Computed values

YZn10Al2 (Fmmm, #69) was studied in r²SCAN, where its formation energy equals -0.2 eV/atom. Within r2SCAN+rVV10, ordered In0.2Al0.8Sb (Imm2, #44) is found to have a formation energy of -0.2 eV/atom. Within r²SCAN, AgPtO2 (P2/m, #10) is found to have a formation energy of -0.4 eV/atom. PtGeTe (P2_13, #198) was studied in r²SCAN, where its formation energy equals -0.5 eV/atom. Within r²SCAN, Fe3Rh (P-6m2, #187) is found to have a formation energy of 0.1 eV/atom. YNiAl2 (Cmcm) was studied in r²SCAN, where its formation energy equals -0.7 eV/atom. Within r2SCAN+rVV10, CdSn2As2 (R-3m, #166) is found to have a formation energy of -0.1 eV/atom. CaLaCuFeO6 (Pc) was studied in r²SCAN, where its formation energy equals -2.3 eV/atom. MoGa2 (Cmcm) was studied in r2SCAN+rVV10, where its formation energy equals -0.2 eV/atom. Within OFR2, hexagonal nickel antimonide is found to have a formation energy of -0.3 eV/atom. In the lab, it shows a formation enthalpy of -20 kcal/mol (298 K). Cd2OS (I-42d, #122) was studied in HSE, where its formation energy equals -0.9 eV/atom. Within r²SCAN, potassium aluminate (Fd-3m, #227) is found to have a formation energy of -2.7 eV/atom. Experimentally, KAlO2 (Pbca) has a formation enthalpy of -1141 kJ/mol (298 K). BaPd2Sn (Pmmn) was studied in r²SCAN, where its formation energy equals -0.8 eV/atom. Within r2SCAN+rVV10, Cd2SiTe4 (I-42m, #121) is found to have a formation energy of -0.3 eV/atom. Fe5Ge2 (R-3m) was studied in r²SCAN, where its formation energy equals 0.0 eV/atom. Y2ZnSi3 (Fddd, #70) was studied in r²SCAN, where its formation energy equals -0.7 eV/atom. Within r2SCAN+U, FeSbO2F2 (C2/c, #15) is found to have a formation energy of -2.1 eV/atom. Hf4Co2In4Sn (P2/m, #10) was studied in r²SCAN, where its formation energy equals -0.3 eV/atom. Within r2SCAN+rVV10, beta-silicon nitride is found to have a formation energy of -1.3 eV/atom. As measured, Si3N4 (P63/m) has a formation enthalpy of -1.226 eV/atom (powder, 298.15 K, fluorine combustion calorimetry). Gd2Ni2Al (Immm) was studied in r²SCAN, where its formation energy equals -0.5 eV/atom. PbPr2Si2Se8 (Cc, #9) was studied in r²SCAN, where its formation energy equals -1.2 eV/atom. Within r2SCAN+U, β-BiFeO3 (Pnma) is found to have a formation energy of -1.5 eV/atom. LiNb2O5 (P-1, #2) was studied in r²SCAN, where its formation energy equals -2.8 eV/atom. Ba11Cd6Sb12 (C2/m) was studied in r2SCAN+rVV10, where its formation energy equals -1.0 eV/atom.